- ordered ZrGe0.5Si0.5O4 in #6: SCAN (remark: doubtful: it includes the strain energy of another functional's geometry) energy of formation -2.96 eV per atom
- ordered In1.5Al0.5O3 in #146: MACE-MPA-0 (machine-learned potential) volume 11.9 Å³ per atom
- Ba2ZrPbO6 in #123: DFT-PBEsol shear modulus (Hill average) 81.85 GPa, Young's modulus (Hill average) 205.8 GPa, elastic constant C11 275.9 GPa, elastic constant C12 74.26 GPa, elastic constant C13 75.12 GPa
- C54 titanium disilicide, (001)-plane biaxial strain: -1%: DFT (LDA) theoretical band gap 0.00 eV [expt.: unstrained TiSi2 (Fddd): band gap = 0 eV (a metal, no gap)]
- ordered Cd0.75Zn0.25Te0.5Se0.5 in #35, uniaxial ε_[010] = +1.5%, ε_⊥ = 0: DFT (LDA) hole mass (harmonic mean over directions) 0.114 m_e, uniaxial stress, positive in tension 1.240 GPa
- PtAu in #187, +1% [0001] uniaxial strain: DFT-r2SCAN density of states within about 0.2 eV of the Fermi level 0.457 states/eV per atom, mean Fermi velocity 8.135 10⁵ m/s, energy relative to the unstrained cell 0.980 meV/atom, uniaxial stress, positive in tension 1.668 GPa
- zinc silicon nitride in #160, (0001)-plane biaxial strain: -2%: optB88-vdW volume 10.5 Å³ per atom
- W7Co in Im-3m: DFT-PBE density of states within about 0.2 eV of the Fermi level 0.704 states/eV per atom, spin polarisation near the Fermi level -11.07 %, largest spin moment on one atom 1.391 μB
- Sr2OSe in #166, with the lattice vectors of Sr2OTe: PBE+D3(BJ) mean electron mass 0.27 electron masses
- ScInAlN3 in #156, (0001)-plane biaxial strain: -0.5%: DFT-PBEsol static permittivity 32.7
- RuCo3Si8 in #166, (0001)-plane biaxial strain: +2.4%: DFT-r2SCAN volume 13.4 Å³ per atom
- Ta4PBr in #99: DFT-PBE volume 19.8 Å³ per atom
- NiCu in #187: rSCAN mean Fermi velocity 3.643 10⁵ m/s
- RuRhNi2Al4 in #166: DFT-PBE density of states within about 0.2 eV of the Fermi level 0.544 states/eV per atom
- rutile titanium dioxide in #136: GFN1-xTB (tight binding) energy relative to the P6222 structure -118.0 meV/atom
- diamond-cubic germanium: PET-OMAD-S (machine-learned potential) shear modulus (Hill average) 39.44 GPa, Young's modulus (Hill average) 97.98 GPa, elastic constant C11 101.7 GPa, elastic constant C12 44.12 GPa, elastic constant C44 48.73 GPa, Poisson's ratio (Hill average) 0.242 [expt.: shear modulus = 53 GPa, Young's modulus = 128 GPa, C11 = 129.8 GPa (diamond structure, elastic wave velocity), C12 = 48.3 GPa (single crystal, 298 K), C44 = 66.66 GPa (single crystal, 298 K), Poisson's ratio = 0.27 (298 K)]
- CsCl-type LaHg in #221: CHGNet 0.3.0 (machine-learned potential) volume 30.2 Å³ per atom [expt.: volume = 28.85 Å³/atom (diffraction)]
- bismuth in #194: DFT-PBEsol volume 30.0 Å³ per atom [expt.: Bi (R-3m): volume = 35.39 Å³/atom (diffraction)]
- rock-salt gallium phosphide: GFN1-xTB (tight binding) energy relative to the wurtzite structure 341.6 meV/atom
- TaSbO5 in #10, (001)-plane biaxial strain: +2.4%: DFT-r2SCAN theoretical smallest direct gap 1.173 eV
- ordered In0.75Ga0.25As in #215: DFT-PBE energy of formation -0.26 eV per atom
- germanium selenide, atomically thin sheet, biaxial strain ε_∥ = +3%: DFT-PBE ionization potential 4.94 eV
- TlSe-type In0.5Ga0.5Te: vdW-DF-cx (remark: doubtful: it includes the strain energy of another functional's geometry) energy of formation -0.32 eV per atom
- Fe3CoMnNi in #99: LDA (VWN) (remark: doubtful) density of states within about 0.2 eV of the Fermi level 1.499 states/eV per atom, spin polarisation near the Fermi level 8.13 %, largest spin moment on one atom 1.703 μB
- IrCo2NiAl4 in #25: SevenNet-l3i5 (machine-learned potential) shear modulus (Hill average) 65.32 GPa, Young's modulus (Hill average) 176.2 GPa, Poisson's ratio (Hill average) 0.349, longitudinal speed of sound in a polycrystal 5.932 km/s, transverse speed of sound in a polycrystal 2.859 km/s, elastic Debye temperature 413.6 K
- RuNiSn8 in #120: SevenNet-0 (machine-learned potential) shear modulus (Hill average) 12.74 GPa, Young's modulus (Hill average) 35.88 GPa, elastic constant C11 88.32 GPa, elastic constant C12 61.70 GPa, elastic constant C13 51.34 GPa, elastic constant C33 85.27 GPa
- ReSSe in #164: PBE+D3(BJ) energy of formation -0.26 eV per atom
- MgHgZnS3 in P3m1, -0.8% biaxial strain in the (0001) plane: DFT-HSE06 theoretical band gap 1.98 eV
- ordered Sn0.5Ge0.5O2 in #65, -1.5% [010] uniaxial strain: rigid-ion Morse (force field) volume 10.5 Å³ per atom
- NbMoN2 in P-3m1, -2% biaxial strain in the (0001) plane: DFT-r2SCAN volume 10.1 Å³ per atom
- WMoS4 in P-6m2, +1.5% uniaxial strain along [0001], other dimensions held: HSE06@PBE theoretical band gap 1.49 eV [expt.: unstrained WMoS4 (alloy, P63/mmc): band gap = 1.4 eV (photoluminescence at ambient conditions)]
- trigonal tellurium in #154: r2SCAN+D3(BJ)-ATM (remark: without LO-TO splitting) top optical phonon 140 cm⁻¹ [expt.: highest zone-centre phonon = 142 cm⁻¹ (crystalline tellurium, Raman scattering)]